First-principles data

DFT-r2SCAN gives Zr₃GeC [Cmcm] an average volume per atom of 17.5 Å^3/atom.
DFT-r2SCAN gives RhCo₅Mo₂ [Amm2] an average volume per atom of 12.0 Å^3/atom.
DFT-r2SCAN gives ScPSe [P4/nmm] an average volume per atom of 18.3 Å^3/atom.
DFT-r2SCAN predicts that FeMn₃Ta₂ [R3̄m] has an average volume per atom of 13.6 Å^3/atom.
DFT-r2SCAN gives Mo12PtGe3 [Pmmm] an average volume per atom of 15.2 Å^3/atom.
r2SCAN+rVV10 predicts that C₁₂H₁₂Cu₂N₂O₁₀ [P1̄] has an average volume per atom of 8.8 Å^3/atom. Experiment gives C12H12Cu2N2O10 (P-1) a volume of 9.45 Å³/atom (293 K, diffraction).
DFT-r2SCAN gives Zn₂AgMgBa₂ [Ibam] an average volume per atom of 30.0 Å^3/atom.
r2SCAN+rVV10 gives Bi₈Cs₂Se₁₃ [P2₁/m] an average volume per atom of 31.1 Å^3/atom. In the lab, it shows a volume of 30.72 Å³/atom (diffraction).